First-principles data

LDA gives VSiTe (space group P4/nmm) a DOS near EF (about ±0.4 eV) of 0.633 states/eV per atom.
PBEsol predicts that the point defect v_Au^{0} (site 2 of 3) in Au5In (space group #10) (36-atom supercell) has a DOS near EF (about ±0.4 eV) of 0.311 states/eV per atom.
LDA gives a (10-11) slab of CoPt2Cu2 (space group #166) (film thickness 9.2 Å) (remark: doubtful: it includes the strain energy of another functional's geometry) a surface energy per unit area of 2.60 J m⁻².
HSE06 predicts that a (10-11) slab of CoSb2O6 (space group #162) (film thickness 9.4 Å) (remark: not the ground state) has a calculated electronic band gap of 2.63 eV. As measured, bulk CoSb2O6 (P42/mnm) has an optical gap of 1.82 eV (powder, UV-visible spectroscopy).
r2SCAN+rVV10+SOC gives a (11-20) slab of BaRh2Sb (space group #166) (film thickness 4.5 Å) a DOS near EF (about ±0.2 eV) of 0.858 states/eV per atom.
HSE06 predicts that the point defect Sn_Zn^{0} in CsKZnSn (space group #11) (32-atom supercell) has a calculated widest band gap in the vicinity of the Fermi level of 0.527 eV and a calculated HOMO-LUMO gap of 0.527 eV.
optB86b-vdW gives Sn2Ge3Si7 (space group #8) a calculated widest band gap in the vicinity of the Fermi level of 0.239 eV and a calculated HOMO-LUMO gap of 0.239 eV.
SG4 predicts that a (0 0 1) slab of CaSn2Bi2 (space group #63) (film thickness 4.6 Å) (remark: doubtful: it includes the strain energy of another functional's geometry) has a surface energy per unit area of 0.51 J m⁻².